Benchmark for C4H10Cl2NOP (P21/c)

Volume
- experiment: 11.45 Å³/atom (173 K, diffraction)
- calculated, r2SCAN+rVV10: 10.79 Å³/atom